Calculated properties

CoRuCaAs2 [I-4m2] was studied in PBEsol (remark: without LO-TO splitting), where its highest zone-center phonon equals 301 cm⁻¹. Er substituting for Hf in cubic Hf3N4 [I-43d] (1 in 12) was studied in TM (remark: doubtful), where its net spin moment of the cell equals 3.187 μB and its largest spin moment on one atom equals 2.906 μB. BaCF [C2/m] was studied in PBEsol (remark: without LO-TO splitting), where its highest zone-center phonon equals 1867 cm⁻¹. Within PBEsol, a (11-20) film of NiSnBi (about 8 Å thick (on the ordered crystal's own axes), with In for the outermost Sn) is found to have a mean distance to the nearest neighbour of 2.561 Å, a height between the outermost atoms of 6.546 Å and a distance from a replaced site to the nearest atom of the rest of the film of 2.596 Å. Within r2SCAN-L, AlCu2Ta [P4mm] (remark: doubtful: it includes the strain energy of another functional's geometry) is found to have a formation energy of -0.13 eV per atom. BaTeI [Immm] was studied in EV93, where its calculated band gap equals 1.33 eV. A Ru substitutional on Ta (Ru_{Ta}) in M-type TaYO4 (1 in 4) was studied in GW (G0W0@HSE06), where its calculated widest gap near the Fermi level equals 2.980 eV and its calculated gap between filled and empty levels equals 2.980 eV. Experiment gives undoped TaYO4 (C2/c) a band gap of 5.0 eV (transmittance). CoNd2BaO5 [Immm] was studied in mTASK, where its largest spin moment on one atom equals 2.844 μB. In the lab, it shows an ordered moment of 3.08 μB (for Co, 1.5 K, neutron powder diffraction). The (110) surface of MoRh5Ga4 [P4/mmm] (8.1 Å film) was studied in PET-OMAD-S (machine-learned potential), where its surface energy equals 1.69 J/m². a PtRu2Sc3(1 1 0) slab [P4/mmm] (9.1 Å film) was studied in HSE06 (remark: doubtful: it includes the strain energy of another functional's geometry), where its surface energy equals 2.01 J/m². Within r2SCAN, ordered Sr0.5Ca0.5BiO3 [R3] is found to have a Poisson's ratio (Hill average) of 0.316, a longitudinal speed of sound in a polycrystal of 5.055 km/s, a transverse speed of sound in a polycrystal of 2.624 km/s and an elastic Debye temperature of 350.9 K. The (010) surface of Sr3SSe2 [Immm] (12.3 Å film) was studied in r2SCAN, where its ionization energy equals 4.69 eV.